Computed values

With HSEsol, we obtain for 3R-MoSSe a theoretical band gap of 1.14 eV. When MoSSe (P3m1) is measured, the band gap is 1.96 eV (film, 1 layer, 13 K, scanning tunnelling spectroscopy). With PBE, we obtain for a (11-20)-oriented surface of rhombohedral CdZnSe2 in R3m, rhombohedral (t_film = 16.8 Å) a surface energy of 0.24 J/m². With PET-MAD-S 1.6 (machine-learned potential), we obtain for a (0 0 1)-oriented surface of NaCl-type barium oxide (t_film = 14.0 Å) a surface energy of 0.45 J/m². With WC, we obtain for a (10-10)-oriented surface of trigonal PdTe2 (palladium ditelluride) in P-3m1, trigonal (t_film = 17.7 Å) (remark: doubtful: it includes the strain energy of another functional's geometry) a surface energy of 0.68 J/m². With PBE0@PBE, we obtain for the (110) surface of LaSO in Cmce (8.1 Å film) a theoretical band gap of 3.75 eV. When bulk LaSO (Cmce) is measured, the band gap is 2.56 eV (powder, diffuse reflectance). Calculations on a neutral silicon vacancy defect (v_{Si}) (site 1 of 5) in monoclinic GeSi5N8 in Pm, monoclinic (28 atoms per supercell, pure elements as reference) with PBEsol yield a formation energy of 11.86 eV. Calculations on a neutral bismuth vacancy defect (v_{Bi}) in cubic CaHgBi in F-43m, cubic (24-site supercell) with PBEsol yield a density of states within about 0.4 eV of the Fermi level of 0.404 states/eV per atom. Calculations on trigonal SnSi2C3 in P3m1, trigonal with PBE0@PBE yield a theoretical widest gap near the Fermi level of 2.192 eV and a theoretical gap between filled and empty levels of 2.192 eV. Calculations on a (1 1 0)-oriented surface of tetragonal Fe2CoNi in P4/mmm, tetragonal (t_film = 6.8 Å) with WC yield a magnetic moment of 1.74 μB per atom. With LAK, we obtain for tetragonal RbK2AuO in P4/mmm, tetragonal an electron effective mass of 0.38 electron masses. Calculations on the (11-20) surface of Nb2CoCuSn2 in P3m1 (6.5 Å film) with r2SCAN (remark: doubtful: it includes the strain energy of another functional's geometry) yield a surface energy of 1.60 J/m². With r2SCAN, we obtain for rock-salt VO in Fm-3m a volume of 9.0 Å³ per atom. Experimentally, it has a volume of 8.57 Å³/atom (diffraction).